Calculated properties

With HSE06@PBE, we obtain for the (11-20) surface of InAlPSb (space group R3m) (6.5 Å film) an electron affinity χ of 4.4 eV.
Calculations on the alpha-WSi2 (101) surface (8.9 Å film) with PBE yield a D(E) averaged from about 0.2 eV below to about 0.2 eV above EF of 0.432 states/eV per atom.
Calculations on La2NiSnO6 (space group P21/c) with PBE yield a net magnetization of 0.2 μB/atom.
With HSE06, we obtain for the Al5 As2 P3 (11-20) surface (space group #160) (3.9 Å film) an electron affinity χ of 3.5 eV.
In the lab, NaH (Fm-3m) shows a volume of 14.53 Å³/atom (diffraction). With PET-OMAD-S (machine-learned potential), we obtain for B1 NaH a volume of 14 A^3/atom.
Calculations on the CuPt-ordered InAlP2 (11-20) surface (8.1 Å film) with PBE yield an electron affinity χ of 4.0 eV.
With LDA, we obtain for a tin atom occupying a zinc lattice site (site 1 of 2) in Mg1 S3 Zn2 (space group #156) (under +1% of biaxial strain in the (0001) plane ({111} on the underlying cubic axes), 1 in 8) an a-axis length of 3.838 Å, a c-axis lattice parameter of 9.603 Å, a mean dopant-site bond length (CN = 4) of 2.697 Å and a change in cell volume per atom of 3.205 %.
Calculations on a palladium atom occupying a platinum lattice site (site 1 of 2) in Ge1 Ni2 Pt2 Si3 (space group #6) (25% Pd) with optB88-vdW yield a D(E) averaged from about 0.4 eV below to about 0.4 eV above EF of 0.262 states/eV per atom.
With LDA, we obtain for the Al1 As1 I1 Na1 (110) surface (space group #69) (5.9 Å film) an electron affinity χ of 3.9 eV.
Calculations on the Cd2 S2 Se1 Zn1 (010) surface (space group #44) (6.1 Å film) with PBEsol yield an electron affinity χ of 3.9 eV.
Calculations on In4 K3 Na1 Te8 (space group #89) with PET-OMAD-S (machine-learned potential) yield a compression modulus of 19 GPa.
With PBE, we obtain for RuIr2NiAl4 (space group Pmmm) a D(E) averaged from about 0.4 eV below to about 0.4 eV above EF of 0.258 states/eV per atom.
Calculations on the Ge1 Ni1 Pt1 Si1 (010) surface (space group #11) (7.1 Å film) with PW91 (remark: doubtful: it includes the strain energy of another functional's geometry) yield a surface energy of 1.4 J/m2.
With r2SCAN+D3(BJ), we obtain for Mo3 S4 Se1 Te1 (space group #8) a volume of 20 A^3/atom.
Calculations on the cubic BAs (110) surface (11.9 Å film) with RPBE yield a surface energy of 1.3 J/m2.
Calculations on an oxygen atom occupying a nitrogen lattice site (site 2 of 3) in La1 N5 Y4 (space group #166) (1 in 15) with PBE yield an a-axis length of 3.511 Å, a c-axis lattice parameter of 43.34 Å, a mean dopant-site bond length (CN = 6) of 2.513 Å and a change in cell volume per atom of -0.474 %.
With WC, we obtain for Ge1 Hf1 Si3 Zr3 (space group #6) a ΔHf of -0.9 eV/atom.
Calculations on a hafnium atom occupying an antimony lattice site in hexagonal Ge2Sb2Te5 (space group #164) (1 in 8) with rVV10 yield an a-axis length of 4.360 Å, a c-axis lattice parameter of 17.23 Å, a mean dopant-site bond length (CN = 6) of 2.950 Å and a change in cell volume per atom of -0.135 %.
With PBEsol, we obtain for a neutral sulfur vacancy in Co1 S2 (space group #205) (24-atom cell) a D(E) averaged from about 0.4 eV below to about 0.4 eV above EF of 0.661 states/eV per atom, a cell spin magnetic moment of 0.000 Bohr magnetons and a highest spin magnetic moment among all atomic sites of 0.000 Bohr magnetons.
With LDA, we obtain for Zr2SnGeSi2N8 (space group Pm) (remark: doubtful: the cell and its end members may not have kept one structure) a ΔH_mix relative to Sn3GeSi2N8 (Pm) and Zr3GeSi2N8 (Pm) of -2.109 meV/atom.
With PBEsol, we obtain for a (100) film of TaW (about 8 Å thick, with Nb for the outermost Ta) a D(E) averaged from about 0.2 eV below to about 0.2 eV above EF of 1.057 states/eV per atom.
With rev-vdW-DF2, we obtain for Bi substituting for Te (next to 2 Mo and 1 V) in Mo3VS2Te6 (space group Pmm2) (8.33% Bi) (remark: doubtful: the average over energy may be far from the value at the Fermi level itself, and can even change the other way) a D(E) averaged from about 0.4 eV below to about 0.4 eV above EF of 0.358 states/eV per atom.
Measurements on CrI3 (R-3) find an ordered moment of 3 μB (for Cr, 4 K, neutron powder diffraction). With PBE+D3(BJ), we obtain for CrI3 (space group P3112) a highest spin magnetic moment among all atomic sites of 2.920 Bohr magnetons.
With rev-vdW-DF2, we obtain for an aluminum atom occupying a tin lattice site (site 3 of 3) in Cu1 O4 Sn3 (space group #99) (8.33% Al) a D(E) averaged from about 0.4 eV below to about 0.4 eV above EF of 0.129 states/eV per atom.